Calculated properties

Formula & Symmetry & System & Functional & Remark & Result & expt. \\
\hline
B2 NiAl & - & - & DFT (r2SCAN) & - & N(E) within ~0.2 eV of E_F 0.396 states/eV per atom; average Fermi velocity 7.630 10⁵ m/s; temperature of fusion (T_fus) 2070 K & melting point 1682 °C (B2, DTA) \\
fluorite-type SnO2 & - & - & DFT (PBE) & without LO-TO splitting & maximum zone-center phonon frequency (no LO-TO splitting) 495 cm⁻¹ & SnO2 (rutile, P42/mnm): highest zone-centre phonon 779.5 cm⁻¹ (powder, 80 K, Raman spectroscopy) \\
Ni3Al5 & P4/mmm & (001) plane strained biaxially by -2% & EAM (force field) & doubtful: it relaxed to a cell whose proportions differ from the given one's by over 8% & volume 12 Å^3/atom & - \\
LuBiAl2O6 & P4/mmm & - & HSE06@PBE & - & calculated energy band gap 4.0 eV & - \\
AuSnTeSe & R3m & - & PET-OMat-S (machine-learned potential) & - & formation energy from the elements -0.2 eV per atom & - \\
GaB3N2As2 & Pmm2 & - & rev-vdW-DF2 & - & volume 14 Å^3/atom & - \\
WMoN2 & Imm2 & +1% [100] uniaxial strain, lateral dimensions fixed & DFT (r2SCAN) & - & E(ε) − E(0) 1.829 meV/atom; σ (uniaxial, tension positive) 5.776 GPa & - \\
SnGeSe2 & - & sheet & HSEsol & - & calculated E_g^dir 1.643 eV & - \\